First-principles data

In experiments on Se (P3121), the band gap is 1.75 eV (300 K). With PBE+D4, we obtain for orthorhombic selenium (Se) in No. 55 a theoretical electronic band gap of 0.00 eV.
In the lab, AlN (P63mc) shows a band gap of 6.3 eV (2H wurtzite, direct). With PBE0, we obtain for wurtzite aluminum nitride in No. 186 a theoretical electronic band gap of 6.28 eV.
With DFT (PBEsol), we obtain for MoNbCN in P3m1 a theoretical electronic band gap of 0.00 eV.
With DFT (PBE), we obtain for rhombohedral WIr3O8 in No. 148 (ε_biax = +1.2% in the (0001) plane) a theoretical electronic band gap of 0.00 eV.
Calculations on monoclinic HFeO2 in No. 15 with r2SCAN+rVV10 yield a theoretical electronic band gap of 1.31 eV.
With HSE06@PBE, we obtain for NbNO5 in P4/nmm a theoretical electronic band gap of 4.10 eV.
Calculations on trigonal ZrSn4S8Se2 in No. 156 with HSE06@PBE yield a theoretical electronic band gap of 1.36 eV.
With WC, we obtain for trigonal lanthanum yttrium oxide (LaYO3) in No. 164 a theoretical electronic band gap of 3.90 eV.
With DFT (PBE), we obtain for trigonal Al2B2N3P in No. 156 a theoretical electronic band gap of 0.91 eV.
In experiments on unstrained HfO2 (P21/c), the band gap is 5.9 eV. With PBE0@PBE, we obtain for anatase hafnium oxide (-3% (001) biaxial strain, out-of-plane dimension fixed) a theoretical electronic band gap of 7.26 eV.
With DFT (PBEsol), we obtain for cubic lead zirconate a theoretical electronic band gap of 2.33 eV.
With DFT (PBEsol), we obtain for monoclinic TaWMo6 in No. 6 (ε_biax = +0.5% in the (001) plane) a theoretical electronic band gap of 0.00 eV.